Calculated properties

HSE06 gives GaCo₂LiSe₄ [I-42m, no. 121] a theoretical E_g of 3.2 eV.
PET-OMat-S (machine-learned potential) gives Al₃As₂Sb [P3m1, no. 156] (remark: without LO-TO splitting) an ω_max(Γ) of 356 1/cm.
MACE-MPA-0 (machine-learned potential) predicts that CaCu4As2 [R-3m] (remark: without LO-TO splitting) has an ω_max(Γ) of 202 1/cm.
B3PW91 gives RuLaBa₂O₆ [P-1, no. 2] (remark: not the ground state) a net spin moment of 0.3 μB per atom.
PBEsol predicts that SrCaMgAsP [Cmc21] has a CBM effective mass of 0.32 m_e.
MACE-MPA-0 (machine-learned potential) predicts that A15 AlV₃ (-0.75% strain applied along the [110] axis) has an average volume per atom of 14 A^3/atom.
As measured, AuCu (P4/mmm) has a volume of 14.39 Å³/atom (diffraction). PET-OMAD-S (machine-learned potential) predicts that AuCu [Pmma, no. 51] has an average volume per atom of 14 A^3/atom.
AM05 gives Rh2AgCu3 [P4/mmm] an average volume per atom of 13 A^3/atom.
r2SCAN predicts that Nb₂HfN [P4/nmm, no. 129] (under biaxial strain of +3% in the (001) plane, other dimensions fixed) (remark: doubtful: the average over energy may be far from the value at the Fermi level itself, and can even change the other way) has an electronic density of states near the Fermi level (within about 0.2 eV) of 0.693 states/eV per atom.
rigid-ion Morse (force field) predicts that Mg5ZnO6 [R32] has an average volume per atom of 11 A^3/atom.
r2SCAN+D3(BJ) gives Sn₃S₃Se₂Te [R3, no. 146] (remark: doubtful) a m_h* (harmonic average over directions) of 0.683 m_e.
HSE06 predicts that ZrHfAs₂S₂ [Imm2, no. 44] has an electronic density of states near the Fermi level (within about 0.2 eV) of 0.142 states/eV per atom.
PBEsol gives GaZrSc [I4mm, no. 107] (remark: without LO-TO splitting) an ω_max(Γ) of 227 1/cm.
PBEsol gives NbTi₂Si₂ [P4/mbm, no. 127] a C33 of 235.3 GPa, a C44 of 125.2 GPa, a Poisson's ratio (Voigt–Reuss–Hill average) of 0.227, a longitudinal acoustic velocity (polycrystalline average) of 7.716 km s⁻¹, a transverse elastic wave velocity in the polycrystal of 4.587 km s⁻¹ and a Debye temperature derived from elastic moduli of 612.7 K.
HSE06 gives Li2TlAlSe2S2 [C2] a formation energy of -1.0 eV per atom.
PBEsol gives In₆Cd₃Hf₂La [C2/m, no. 12] a lowest optical-branch frequency at the BZ center (negative for an imaginary mode) of 60.51 1/cm.
MS1 gives NiY2GeO6 [R-3] a max. atomic spin moment m_s of 1.680 μ_B.
rMS-RPBEl predicts that SnMg₂GeP₄ [I-4, no. 82] has a m_h* (harmonic average over directions) of 0.338 m_e and a formation energy referenced to the I-42d phases of MgGeP₂ and MgSnP₂ of 5.163 meV/atom.
LDA predicts that Hf₂TiO₆ [P-31m, no. 162] has a low-frequency dielectric constant of 70.
PBEsol predicts that PtMo₃ [P2/m, no. 10] (remark: without LO-TO splitting) has an ω_max(Γ) of 222 1/cm.
r2SCAN predicts that CdAg₂GeSe₃S [Cm, no. 8] has a formation energy of -0.4 eV per atom.
r2SCAN gives CuAgYMg [F-43m, no. 216] (remark: doubtful: two programs disagree under PBEsol) a total EPC strength λ of 0.656.
r2SCAN gives Ba₂Se₂S [Cmc2₁, no. 36] a formation energy of -1.9 eV per atom.
rVV10 predicts that GaAgSSe [C2/m, no. 12] has a lowest optical-branch frequency at the BZ center (negative for an imaginary mode) of 18.39 1/cm.